DFT results

Calculations on Mn2Co4GaAs [P4/mmm] with r2SCAN yield a maximum local magnetic moment of 3.20 μ_B, a saturation magnetization of 1.27 T, a magnitude of the spin polarization at the Fermi level of 75 % and an energy of the lowest non-ferromagnetic order relative to the ferromagnetic state of 91 meV per magnetic atom.
Calculations on V2Ru4BeAs [P4/mmm] with r2SCAN yield a maximum local magnetic moment of 0.94 μ_B, a saturation magnetization of 0.00 T, a magnitude of the spin polarization at the Fermi level of 0.0 % and an energy of the lowest non-ferromagnetic order relative to the ferromagnetic state of -4 meV per magnetic atom.
With r2SCAN, we obtain for GdRhPb [#189] a maximum local magnetic moment of 7.08 μ_B, a saturation magnetization of 0.00 T, a magnitude of the spin polarization at the Fermi level of 0.0 % and an energy of the lowest non-ferromagnetic order relative to the ferromagnetic state of -1 meV per magnetic atom.
Calculations on Sc5Co2In4 [#55] with r2SCAN (remark: the magnetic order is undecided) yield a maximum local magnetic moment of 1.04 μ_B, a saturation magnetization of 0.00 T, a magnitude of the spin polarization at the Fermi level of 0.0 % and an energy of the lowest non-ferromagnetic order relative to the ferromagnetic state of -10 meV per magnetic atom.
Calculations on CoMn2F6 [#2] with r2SCAN+U yield a maximum local magnetic moment of 4.25 μ_B, a saturation magnetization of 1.02 T and an energy of the lowest non-ferromagnetic order relative to the ferromagnetic state of -10 meV per magnetic atom.
With r2SCAN, we obtain for Gd2Bi [#139] a maximum local magnetic moment of 7.68 μ_B, a saturation magnetization of 2.04 T, a magnitude of the spin polarization at the Fermi level of 23 % and an energy of the lowest non-ferromagnetic order relative to the ferromagnetic state of 68 meV per magnetic atom.
Calculations on LiTiCl3 [#22] with r2SCAN+U+rVV10 yield a maximum local magnetic moment of 1.55 μ_B, a saturation magnetization of 0.00 T and an energy of the lowest non-ferromagnetic order relative to the ferromagnetic state of -14 meV per magnetic atom.
With r2SCAN+U, we obtain for MnSO4 [#31] a maximum local magnetic moment of 4.27 μ_B, a saturation magnetization of 0.00 T and an energy of the lowest non-ferromagnetic order relative to the ferromagnetic state of -9 meV per magnetic atom. As measured, MnSO4 (Cmcm) has an ordered moment of 4.8 μB (for Mn, at 4.2 K, by neutron diffraction, on a polycrystal).
Calculations on Rb2AgFeCl6 [#164] with r2SCAN+U+rVV10 yield a maximum local magnetic moment of 4.06 μ_B, a saturation magnetization of 0.00 T and an energy of the lowest non-ferromagnetic order relative to the ferromagnetic state of -7 meV per magnetic atom.
Calculations on V2Rh4GeAs [#123] with PBE yield a maximum local magnetic moment of 1.23 μ_B, a saturation magnetization of 0.00 T, a magnitude of the spin polarization at the Fermi level of 0.0 % and an energy of the lowest non-ferromagnetic order relative to the ferromagnetic state of -4.4 meV per magnetic atom.
Calculations on CoNbTe2 [P21/c] with r2SCAN+rVV10 yield a maximum local magnetic moment of 1.23 μ_B, a saturation magnetization of 0.00 T, a magnitude of the spin polarization at the Fermi level of 0.0 % and an energy of the lowest non-ferromagnetic order relative to the ferromagnetic state of -8 meV per magnetic atom.
With r2SCAN, we obtain for MnCr2TiS6 [R3] a maximum local magnetic moment of 4.13 μ_B, a saturation magnetization of 0.07 T and an energy of the lowest non-ferromagnetic order relative to the ferromagnetic state of -28.7 meV per magnetic atom.
With r2SCAN, we obtain for U2Co3Si5 [#72] a maximum local magnetic moment of 1.82 μ_B, a saturation magnetization of 0.00 T, a magnitude of the spin polarization at the Fermi level of 0.0 % and an energy of the lowest non-ferromagnetic order relative to the ferromagnetic state of -19 meV per magnetic atom.
Calculations on KBeMnF6 [C2/c] with HSE06 yield a maximum local magnetic moment of 3.20 μ_B, a saturation magnetization of 0.00 T and an energy of the lowest non-ferromagnetic order relative to the ferromagnetic state of 0.0 meV per magnetic atom.
Calculations on CoC4N3 [#167] with r2SCAN yield a maximum local magnetic moment of 1.88 μ_B, a saturation magnetization of 0.27 T and an energy of the lowest non-ferromagnetic order relative to the ferromagnetic state of 5 meV per magnetic atom.
With PBE, we obtain for Na5CoO4 [#59] a maximum local magnetic moment of 2.63 μ_B, a saturation magnetization of 0.32 T, a magnitude of the spin polarization at the Fermi level of 100 % and an energy of the lowest non-ferromagnetic order relative to the ferromagnetic state of 1 meV per magnetic atom.
With r2SCAN, we obtain for Mn3Rh3Ir2 [#65] a maximum local magnetic moment of 3.59 μ_B, a saturation magnetization of 0.28 T, a magnitude of the spin polarization at the Fermi level of 40 % and an energy of the lowest non-ferromagnetic order relative to the ferromagnetic state of -163 meV per magnetic atom.
Calculations on Mn(OH)4 [#7] with r2SCAN+rVV10 yield a maximum local magnetic moment of 2.41 μ_B, a saturation magnetization of 0.00 T and an energy of the lowest non-ferromagnetic order relative to the ferromagnetic state of -11 meV per magnetic atom.
With r2SCAN+U, we obtain for La2MgVO6 [#14] a maximum local magnetic moment of 0.78 μ_B, a saturation magnetization of 0.10 T and an energy of the lowest non-ferromagnetic order relative to the ferromagnetic state of 2 meV per magnetic atom.
With r2SCAN+D4, we obtain for Pt2Xe3F14 [P-1] a maximum local magnetic moment of 0.35 μ_B, a saturation magnetization of 0.00 T and an energy of the lowest non-ferromagnetic order relative to the ferromagnetic state of -1 meV per magnetic atom.
Calculations on Ca6FeN5 [#193] with r2SCAN (remark: the magnetic order is undecided) yield a maximum local magnetic moment of 2.16 μ_B and a saturation magnetization of 0.00 T.
Calculations on Sr2Ni3Sb2O12 [C2/m] with r2SCAN yield a maximum local magnetic moment of 1.62 μ_B.
With r2SCAN+rVV10, we obtain for Hf3TiBi5 [#193] a maximum local magnetic moment of 0.73 μ_B, a saturation magnetization of 0.00 T, a magnitude of the spin polarization at the Fermi level of 0.0 % and an energy of the lowest non-ferromagnetic order relative to the ferromagnetic state of -13 meV per magnetic atom.
Calculations on Cu3O4 [#14] with r2SCAN yield a maximum local magnetic moment of 0.21 μ_B, a saturation magnetization of 0.12 T and a magnitude of the spin polarization at the Fermi level of 51 %.